Calculated properties

Crystal  Symmetry  Functional  Remark  Result  measured
SnSi5Ge3C3  Pm  PET-MAD-S 1.6 (machine-learned potential)  -  modulus of rigidity (Hill average) 62.77 GPa; Hill-averaged Young's modulus 156.9 GPa; largest normal-mode wavenumber at the simulation cell's Brillouin-zone center 789.4 1/cm  -
Li4H3ZnN3  Imm2  SevenNet-0+D3(BJ) (machine-learned potential)  -  modulus of rigidity (Hill average) 40.84 GPa; Hill-averaged Young's modulus 101.7 GPa  -
cubic calcium titanium trioxide  -  optB88-vdW  -  modulus of rigidity (Hill average) 108.9 GPa; Hill-averaged Young's modulus 272.8 GPa; elastic stiffness c11 353.7 GPa; elastic stiffness c12 99.42 GPa; elastic stiffness c44 98.13 GPa; Hill-averaged Poisson ratio 0.253  CaTiO3 (Pnma): shear modulus 106 GPa (ultrasonic interferometry); CaTiO3 (perovskite, Pnma): Poisson's ratio 0.25
HfSn2GeO8  P2/m  MACE-MPA-0 (machine-learned potential)  -  modulus of rigidity (Hill average) 95.57 GPa; Hill-averaged Young's modulus 245.0 GPa; largest normal-mode wavenumber at the simulation cell's Brillouin-zone center 734.6 1/cm; HfSn3O8–HfGe3O8 mixing energy (P2/m endmembers as reference) 19.76 meV per atom  -
SnSi2Ge3  P3m1  PET-OMAD-S (machine-learned potential)  -  modulus of rigidity (Hill average) 33.71 GPa; Hill-averaged Young's modulus 86.09 GPa; elastic stiffness c11 113.7 GPa; elastic stiffness c12 40.68 GPa; elastic stiffness c13 36.00 GPa; elastic stiffness c33 126.0 GPa  -
AuCuSn2  R3  PET-MAD-S 1.6 (machine-learned potential)  -  modulus of rigidity (Hill average) 24.03 GPa; Hill-averaged Young's modulus 65.72 GPa; elastic stiffness c11 110.2 GPa; elastic stiffness c12 80.45 GPa; elastic stiffness c13 53.23 GPa; elastic stiffness c33 150.8 GPa  -
GaAl4P4As  Cm  MACE-MPA-0 (machine-learned potential)  -  modulus of rigidity (Hill average) 42.90 GPa; Hill-averaged Young's modulus 111.3 GPa; Hill-averaged Poisson ratio 0.297; Vickers hardness (empirical model) 6.478 GPa; aggregate compressional wave velocity V_P 7.109 km/s; S-wave velocity of the polycrystalline material 3.817 km/s  -
CsRb3Pt2Cl12  P-4m2  MACE-MPA-0 (machine-learned potential)  -  modulus of rigidity (Hill average) 5.91 GPa; Hill-averaged Young's modulus 14.72 GPa; largest normal-mode wavenumber at the simulation cell's Brillouin-zone center 323.4 1/cm; Cs2PtCl6–Rb2PtCl6 mixing energy (Fm-3m endmembers as reference) 1.021 meV per atom; Hill-averaged Poisson ratio 0.245; aggregate compressional wave velocity V_P 2.238 km/s  -
ZnCdHg2S4  P-42m  Stillinger-Weber (force field)  -  modulus of rigidity (Hill average) 27.58 GPa; Hill-averaged Young's modulus 72.80 GPa; largest normal-mode wavenumber at the simulation cell's Brillouin-zone center 412.1 1/cm; CdHg3S4–Zn3CdS4 mixing energy (P-43m endmembers as reference) 10.63 meV per atom; Hill-averaged Poisson ratio 0.320; aggregate compressional wave velocity V_P 4.099 km/s  -
Al2CO (aluminium monoxycarbide)  R3m  SevenNet-l3i5 (machine-learned potential)  -  modulus of rigidity (Hill average) 61.56 GPa; Hill-averaged Young's modulus 162.2 GPa; elastic stiffness c11 260.6 GPa; elastic stiffness c12 119.9 GPa; elastic stiffness c13 89.68 GPa; elastic stiffness c33 224.7 GPa  -
HfGeO4  P2/c  GGA-PBE  -  modulus of rigidity (Hill average) 52.94 GPa; Hill-averaged Young's modulus 143.9 GPa; largest normal-mode wavenumber at the simulation cell's Brillouin-zone center 815.9 1/cm; Hill-averaged Poisson ratio 0.359; aggregate compressional wave velocity V_P 5.873 km/s; S-wave velocity of the polycrystalline material 2.753 km/s  -
PtAu  P4/mmm  SevenNet-l3i5 (machine-learned potential)  -  modulus of rigidity (Hill average) 39.65 GPa; Hill-averaged Young's modulus 111.3 GPa; enthalpy of mixing ΔH_mix with respect to pure Fm-3m platinum and Fm-3m gold 71.49 meV per atom; Hill-averaged Poisson ratio 0.404; aggregate compressional wave velocity V_P 3.562 km/s; S-wave velocity of the polycrystalline material 1.428 km/s  -
ScGaO3  C2/m  SevenNet-0 (machine-learned potential)  -  modulus of rigidity (Hill average) 59.44 GPa; Hill-averaged Young's modulus 155.9 GPa; largest normal-mode wavenumber at the simulation cell's Brillouin-zone center 689.3 1/cm; Hill-averaged Poisson ratio 0.312; aggregate compressional wave velocity V_P 6.993 km/s; S-wave velocity of the polycrystalline material 3.658 km/s  -
Ca4In4SbAs3  R3m  PET-OMAD-S (machine-learned potential)  -  modulus of rigidity (Hill average) 30.13 GPa; Hill-averaged Young's modulus 73.42 GPa; elastic stiffness c11 75.25 GPa; elastic stiffness c12 24.25 GPa; elastic stiffness c13 28.22 GPa; elastic stiffness c33 79.90 GPa  -
CdHg2S3  Cmc2_1  Stillinger-Weber (force field)  -  modulus of rigidity (Hill average) 29.35 GPa; Hill-averaged Young's modulus 76.66 GPa; largest normal-mode wavenumber at the simulation cell's Brillouin-zone center 362.2 1/cm; CdS–HgS mixing energy (P63mc endmembers as reference) 0.023 meV per atom; Hill-averaged Poisson ratio 0.306; aggregate compressional wave velocity V_P 3.947 km/s  -
RbSrCl3  Cmcm  GGA-PBE  -  modulus of rigidity (Hill average) 7.40 GPa; Hill-averaged Young's modulus 19.52 GPa; largest normal-mode wavenumber at the simulation cell's Brillouin-zone center 214.2 1/cm; Hill-averaged Poisson ratio 0.320; aggregate compressional wave velocity V_P 3.170 km/s; S-wave velocity of the polycrystalline material 1.632 km/s  -
Pt8SiGe3  P4/mmm  PET-OMAD-S (machine-learned potential)  -  modulus of rigidity (Hill average) 55.13 GPa; Hill-averaged Young's modulus 151.2 GPa; largest normal-mode wavenumber at the simulation cell's Brillouin-zone center 355.9 1/cm; Hill-averaged Poisson ratio 0.371; aggregate compressional wave velocity V_P 4.169 km/s; S-wave velocity of the polycrystalline material 1.885 km/s  -
cubic indium mononitride  -  GGA-PBE  doubtful  modulus of rigidity (Hill average) 49.63 GPa; Hill-averaged Young's modulus 130.9 GPa; elastic stiffness c11 155.9 GPa; elastic stiffness c12 102.9 GPa; elastic stiffness c44 75.41 GPa; Hill-averaged Poisson ratio 0.319  -
TiV2W3N6  Imm2  MACE-MPA-0 (machine-learned potential)  -  modulus of rigidity (Hill average) 157.6 GPa; Hill-averaged Young's modulus 412.1 GPa; largest normal-mode wavenumber at the simulation cell's Brillouin-zone center 491.5 1/cm; VWN2–TiWN2 mixing energy (Imm2 endmembers as reference) -1.585 meV per atom; Hill-averaged Poisson ratio 0.308; aggregate compressional wave velocity V_P 7.038 km/s  -
LiCuBi2O6  R32  MACE-MPA-0 (machine-learned potential)  -  modulus of rigidity (Hill average) 33.33 GPa; Hill-averaged Young's modulus 87.85 GPa; largest normal-mode wavenumber at the simulation cell's Brillouin-zone center 506.5 1/cm; LiBiO3–CuBiO3 mixing energy (R-3c endmembers as reference) 2.782 meV per atom; Hill-averaged Poisson ratio 0.318; aggregate compressional wave velocity V_P 4.141 km/s  -
Sc4InN5  R-3m  MACE-MPA-0 (machine-learned potential)  -  modulus of rigidity (Hill average) 127.4 GPa; Hill-averaged Young's modulus 310.3 GPa; elastic stiffness c11 391.4 GPa; elastic stiffness c12 104.0 GPa; elastic stiffness c13 82.12 GPa; elastic stiffness c33 337.3 GPa  -
TaTiCo6Al4  Pmm2  MACE-MPA-0 (machine-learned potential)  -  modulus of rigidity (Hill average) 79.24 GPa; Hill-averaged Young's modulus 209.1 GPa; largest normal-mode wavenumber at the simulation cell's Brillouin-zone center 358.6 1/cm; TiCo3Al2–TaCo3Al2 mixing energy (Pmma endmembers as reference) -0.089 meV per atom  -
AlIn3O6  R3  LDA  -  modulus of rigidity (Hill average) 81.87 GPa; Hill-averaged Young's modulus 215.1 GPa; largest normal-mode wavenumber at the simulation cell's Brillouin-zone center 646.2 1/cm; In2O3–Al2O3 mixing energy (R-3c endmembers as reference) 39.19 meV per atom; Hill-averaged Poisson ratio 0.313; aggregate compressional wave velocity V_P 6.612 km/s  -
In6Ga6AsP2Sb9  P1  PET-MAD-S 1.6+D3(BJ) (machine-learned potential)  -  modulus of rigidity (Hill average) 27.09 GPa; Hill-averaged Young's modulus 69.07 GPa; largest normal-mode wavenumber at the simulation cell's Brillouin-zone center 320.4 1/cm; In2Ga2AsSb3–In2Ga2PSb3 mixing energy (Cm endmembers as reference) -0.021 meV per atom; Hill-averaged Poisson ratio 0.275; Vickers hardness (empirical model) 4.091 GPa  -
AlF3 (aluminium trifluoride)  R-3m  GGA-PBEsol  -  modulus of rigidity (Hill average) 79.97 GPa; Hill-averaged Young's modulus 199.6 GPa; elastic stiffness c13 94.82 GPa; elastic stiffness c33 203.7 GPa; Hill-averaged Poisson ratio 0.248; aggregate compressional wave velocity V_P 8.964 km/s  -
MoAsF  R3m  PBE+D3(BJ)  -  modulus of rigidity (Hill average) 31.18 GPa; Hill-averaged Young's modulus 78.97 GPa; elastic stiffness c11 196.5 GPa; elastic stiffness c12 44.11 GPa; elastic stiffness c13 21.24 GPa  -
MoWSi4  Cmmm  GGA-PBEsol  -  modulus of rigidity (Hill average) 195.3 GPa; Hill-averaged Young's modulus 455.2 GPa; Hill-averaged Poisson ratio 0.165; aggregate compressional wave velocity V_P 7.735 km/s; S-wave velocity of the polycrystalline material 4.899 km/s; θ_D from the mean sound velocity 676.6 K  -
Mo2Si3C5  Imm2  PET-MAD-S 1.6 (machine-learned potential)  -  modulus of rigidity (Hill average) 80.34 GPa; Hill-averaged Young's modulus 212.2 GPa; largest normal-mode wavenumber at the simulation cell's Brillouin-zone center 771.5 1/cm; Hill-averaged Poisson ratio 0.320; aggregate compressional wave velocity V_P 7.859 km/s; S-wave velocity of the polycrystalline material 4.040 km/s  -
Sr3Fe2O5  Immm  SevenNet-0 (machine-learned potential)  -  modulus of rigidity (Hill average) 42.64 GPa; Hill-averaged Young's modulus 109.9 GPa  -
melilite-type La2Si3N4O3  -  MACE-MPA-0 (machine-learned potential)  -  modulus of rigidity (Hill average) 81.36 GPa; Hill-averaged Young's modulus 208.4 GPa; elastic stiffness c11 285.5 GPa; elastic stiffness c12 110.4 GPa; elastic stiffness c13 100.7 GPa; elastic stiffness c33 236.2 GPa  -
Be2Zn6S6TeSe  Pm  SevenNet-l3i5 (machine-learned potential)  -  modulus of rigidity (Hill average) 27.05 GPa; Hill-averaged Young's modulus 71.52 GPa; largest normal-mode wavenumber at the simulation cell's Brillouin-zone center 478.0 1/cm; BeZn3S3Se–BeZn3S3Te mixing energy (R3m endmembers as reference) 2.231 meV per atom; Hill-averaged Poisson ratio 0.322; aggregate compressional wave velocity V_P 5.004 km/s  -
LaTiSi2  Pmc2_1  PET-MAD-S 1.6 (machine-learned potential)  -  modulus of rigidity (Hill average) 40.28 GPa; Hill-averaged Young's modulus 102.6 GPa  -